DFT results

r2SCAN-L run on LaYLiAl (P4mm) finished: density of states within about 0.2 eV of the Fermi level = 0.669 states/eV per atom, mean Fermi velocity = 2.647 10⁵ m/s
DFT-r2SCAN run on MoRh2Al3 (P4/mmm) finished: density of states within about 0.2 eV of the Fermi level = 0.519 states/eV per atom, spin polarisation near the Fermi level = 26.22 %, largest spin moment on one atom = 0.563 μB
AM05 run on YSe2 (P4/nmm) finished: density of states within about 0.2 eV of the Fermi level = 0.157 states/eV per atom
AM05 run on YPtPO (P4/nmm) finished: density of states within about 0.2 eV of the Fermi level = 0.358 states/eV per atom
GAM run on CdGeS₂ (P4/mmm), same cell size and shape as MgGeS₂ finished: density of states within about 0.2 eV of the Fermi level = 0.042 states/eV per atom, shear modulus (Hill average) = 42.23 GPa, Young's modulus (Hill average) = 108.2 GPa, elastic constant C11 = 136.8 GPa, elastic constant C12 = 66.77 GPa, elastic constant C13 = 42.85 GPa
AM05 run on ScTaCoSi2 (C2/m) finished: density of states within about 0.2 eV of the Fermi level = 0.662 states/eV per atom
DFT (LDA) run on Hf₂VS₄Te₂ (Cm) finished: density of states within about 0.2 eV of the Fermi level = 0.510 states/eV per atom, spin polarisation near the Fermi level = 68.05 %, largest spin moment on one atom = 1.076 μB
rev-vdW-DF2 run on W₂Ru₃Ni (Cm) finished: density of states within about 0.2 eV of the Fermi level = 1.077 states/eV per atom
SOGGA run on Ni₃AuC (Pm-3m) finished: density of states within about 0.2 eV of the Fermi level = 0.953 states/eV per atom, spin polarisation near the Fermi level = 2.17 %, shear modulus (Hill average) = 68.92 GPa, Young's modulus (Hill average) = 188.8 GPa, elastic constant C11 = 388.5 GPa, elastic constant C12 = 168.5 GPa
DFT-r2SCAN run on TiCo5 (F-43m), +1.5% biaxial strain in the (001) plane (remark: doubtful) finished: density of states within about 0.2 eV of the Fermi level = 1.057 states/eV per atom, spin polarisation near the Fermi level = -56.18 %, largest spin moment on one atom = 1.921 μB, orbital moment of the most magnetic element = 0.071 μB, energy relative to the unstrained cell = 3.786 meV/atom, mean in-plane stress, positive in tension = 3.081 GPa
DFT-PBEsol run on SrCoCdGa₂ (P4/mmm), same cell size and shape as SrCoZnGa₂ finished: density of states within about 0.2 eV of the Fermi level = 0.690 states/eV per atom, largest spin moment on one atom = 0.000 μB
SCAN+rVV10 run on φ-AgIn₂ (I4/mcm), -0.75% axial strain in the [001] direction finished: density of states within about 0.2 eV of the Fermi level = 0.385 states/eV per atom
MS1 run on CrB-type ScSi (Cmcm), at 8 GPa finished: density of states within about 0.2 eV of the Fermi level = 0.462 states/eV per atom, mean Fermi velocity = 4.777 10⁵ m/s
DFT (LDA) run on HfTaSnS₆ (Cm), same cell size and shape as HfVSnS₆ finished: density of states within about 0.2 eV of the Fermi level = 0.235 states/eV per atom
DFT-r2SCAN run on B20 manganese monogermanide finished: density of states within about 0.2 eV of the Fermi level = 0.497 states/eV per atom, spin polarisation near the Fermi level = -15.61 %, largest spin moment on one atom = 2.854 μB [experimental value: ordered moment = 1.81 μB (B20, for Mn, neutron powder diffraction)]
DFT (LDA) run on CsHg (P-1) finished: density of states within about 0.2 eV of the Fermi level = 0.691 states/eV per atom
DFT-r2SCAN run on ScHfAu₄Si₂ (Amm2), -2.4% (001) biaxial strain, out-of-plane dimension fixed finished: density of states within about 0.2 eV of the Fermi level = 0.241 states/eV per atom, energy relative to the unstrained cell = 23.85 meV/atom, mean in-plane stress, positive in tension = -9.778 GPa
DFT-PBEsol run on TiAu (Pm-3m), same cell size and shape as WAu (remark: doubtful) finished: density of states within about 0.2 eV of the Fermi level = 1.361 states/eV per atom
r2SCAN+rVV10 run on Zr₃S₃Se₂Te (P3m1), +1.6% (0001) biaxial strain finished: density of states within about 0.2 eV of the Fermi level = 0.202 states/eV per atom
DFT-HSE06 run on hcp Co (P63/mmc), -2.4% uniaxial strain along [1-100], other dimensions held finished: density of states within about 0.2 eV of the Fermi level = 0.505 states/eV per atom, spin polarisation near the Fermi level = -62.75 %, largest spin moment on one atom = 2.038 μB [experimental value: unstrained Co (P63/mmc): ordered moment = 1.71 μB (powder, for Co)]
DFT-r2SCAN run on Pd₄Ag (R-3m), +1% axial strain in the [11-20] direction (remark: doubtful: the average over energy may be far from the value at the Fermi level itself, and can even change the other way) finished: density of states within about 0.2 eV of the Fermi level = 1.567 states/eV per atom
DFT-PBEsol run on Zn₂GaMg (Pmma), -1% axial strain in the [001] direction finished: density of states within about 0.2 eV of the Fermi level = 0.307 states/eV per atom, energy relative to the unstrained cell = 0.475 meV/atom, uniaxial stress, positive in tension = -0.760 GPa
DFT (LDA) run on CuSn₆Sb₂ (P-62m) (remark: doubtful) finished: density of states within about 0.2 eV of the Fermi level = 0.462 states/eV per atom
DFT (LDA) run on CuIn2Bi (R3m) finished: density of states within about 0.2 eV of the Fermi level = 0.440 states/eV per atom, mean Fermi velocity = 9.054 10⁵ m/s